DFT results

At the PBEsol level, titanium tin carbide MAX phase shows an elastic modulus C33 of 278 GPa, an elastic modulus C44 of 106 GPa and an elastic modulus C66 of 97.5 GPa.

Experimentally, Li2O (Fm-3m) has a C44 of 59 GPa (300 K, inelastic neutron scattering). According to revPBE, antifluorite lithia has an elastic modulus C33 of 191 GPa, an elastic modulus C44 of 49.8 GPa and an elastic modulus C66 of 49.8 GPa.

According to PBE, schreibersite (triiron phosphide) has an elastic modulus C33 of 295 GPa, an elastic modulus C44 of 90.2 GPa and an elastic modulus C66 of 97.0 GPa.

According to r²SCAN+U, Be3Mn4Si3O12S (P-43n) has an elastic modulus C33 of 171 GPa, an elastic modulus C44 of 55.0 GPa and an elastic modulus C66 of 55.0 GPa.